Within MACE-MPA-0 (machine-learned potential), NiPdGeSi (space group Pm) is found to have a volume of 14.3 Å³ per atom. K5AgS3 (space group P-62m) was studied in DFT (LDA) (remark: without LO-TO splitting), where its top optical phonon equals 271 cm⁻¹. Pb3ZrTi2O9 (space group Pmm2) (+0.75% uniaxial strain along [100]) was studied in DFT-PBEsol (remark: doubtful), where its mean electron mass equals 1.05 electron masses. Within HSE06@PBE, Sn2Ge2SeTe3 (space group Pm) (-1.5% uniaxial strain along [100]) is found to have a calculated band gap of 0.41 eV. Within PBE+D3(BJ), In3GaSe4 (space group P3m1) is found to have an elastic constant C13 of 11.34 GPa, an elastic constant C33 of 37.56 GPa and an elastic constant C44 of 8.52 GPa. GaAlO3 (space group R-3) was studied in MACE-MPA-0+D3(BJ) (machine-learned potential), where its energy of formation equals -2.67 eV per atom. BaSrNbTiO6 (space group Pmmm) was studied in DFT-PBEsol, where its calculated band gap equals 0.00 eV. Ga4Sb3Bi (space group P-43m) (+1.6% biaxial strain in the (001) plane) was studied in DFT-PBE, where its volume equals 31.4 Å³ per atom. ordered GaP0.5As0.5 (space group P3m1) (+0.8% biaxial strain in the (0001) plane) was studied in GW (G₀W₀@PBE), where its calculated band gap equals 1.26 eV. Experimentally, unstrained GaP0.5As0.5 (alloy, F-43m) has a band gap of 2.0 eV (300 K). Al3PNSb (space group P3m1) was studied in PET-OMat-S (machine-learned potential) (remark: without LO-TO splitting), where its top optical phonon equals 684 cm⁻¹. Within LAK, Mg2HgZnO4 (space group P4mm) (remark: doubtful: so small a gap may close between the k-points) is found to have a calculated band gap of 0.09 eV. Within PET-OMAD-S (machine-learned potential), In3AlN2Sb2 (space group Pmm2) is found to have a shear modulus (Hill average) of 10.46 GPa and a Young's modulus (Hill average) of 29.78 GPa. Within DFT (r2SCAN), CsCu2I3 (space group Cmcm) (+0.75% biaxial strain in the (010) plane) is found to have a volume of 36.6 Å³ per atom. Experiment gives unstrained CsCu2I3 (Cmcm) a volume of 35.30 Å³/atom (diffraction). Within MACE-MPA-0 (machine-learned potential), HfTiGe2O8 (space group Pm) (+1.6% uniaxial strain along [010]) (remark: doubtful) is found to have a volume of 17.4 Å³ per atom. GaP (space group R-3m) was studied in WC, where its hole mass (harmonic mean over directions) equals 0.215 m_e. Experimentally, GaP (F-43m) has a hole mass of 0.5 m_e (mean value). Within PET-MAD-S 1.6 (machine-learned potential), tetragonal BaCu2S2 (-1% uniaxial strain along [100]) (remark: without LO-TO splitting) is found to have a top optical phonon of 299 cm⁻¹. FeCoB2 (space group P21/m) (+2.4% biaxial strain in the (010) plane) was studied in DFT-PBEsol, where its calculated band gap equals 0.00 eV. Within DFT-PBEsol, InGa5As3Sb3 (space group Cm) is found to have a volume of 26.5 Å³ per atom. Within DFT-PBE, SnHfSi2O8 (space group Cmmm) is found to have an energy of formation of -2.40 eV per atom. TaNbO5 (space group Pmm2) was studied in DFT-PBE, where its mean electron mass equals 0.58 electron masses. Li4V5O12 (space group P-3) was studied in DFT (r2SCAN), where its largest spin moment on one atom equals 1.730 μB. Sr3YSi8 (space group R32) was studied in SevenNet-0 (machine-learned potential), where its energy of formation equals -0.39 eV per atom. Within DFT-PBE, SrPbF4 (space group R-3m) is found to have an energy of formation of -3.14 eV per atom. CsVBr3 (space group P63/mmc) (spins ferromagnetic) was studied in DFT-PBE (remark: doubtful: it includes the strain energy of another functional's geometry), where its energy of formation equals -1.45 eV per atom. Within DFT-PBE, NiNb2Se6 (space group P42/mnm) is found to have a density of states within about 0.4 eV of the Fermi level of 0.610 states/eV per atom. wurtzite GaAs (space group P63mc) was studied in GFN1-xTB (tight binding), where its elastic constant C44 equals 23.49 GPa, its Poisson's ratio (Hill average) equals 0.272, its Vickers hardness (empirical estimate) equals 4.458 GPa, its longitudinal speed of sound in a polycrystal equals 4.345 km/s, its transverse speed of sound in a polycrystal equals 2.432 km/s and its elastic Debye temperature equals 279.2 K. In experiments on GaAs (F-43m), the Poisson's ratio is 0.24, the microindentation hardness is 7.5 GPa, the longitudinal speed of sound is 5.15 km/s (acoustic velocity for backward Brillouin scattering) and the transverse speed of sound is 3.35 km/s (300 K). In experiments on GaAs (zincblende, F-43m), the Debye temperature is 344 K (300 K). Within DFT (r2SCAN), spinel CdAl2O4 is found to have a mean electron mass of 0.33 electron masses. Zn4SSeTe2 (space group P3m1) was studied in PET-OMat-S (machine-learned potential) (remark: without LO-TO splitting), where its top optical phonon equals 289 cm⁻¹. defect chalcopyrite HgGa2S4 was studied in SCAN, where its mean electron mass equals 0.21 electron masses. Within rev-vdW-DF2, Ge2SbGaTe5 (space group P3m1) (+1.5% biaxial strain in the (0001) plane) is found to have a volume of 28.7 Å³ per atom. Within PBE+D3, In4AlAs5 (space group I-4m2) (-2.4% uniaxial strain along [100]) is found to have an energy relative to the unstrained cell of 3.861 meV/atom and a uniaxial stress, positive in tension of -1.880 GPa. ScAsO4 (space group I-4) was studied in DFT-PBE, where its energy of formation equals -2.17 eV per atom.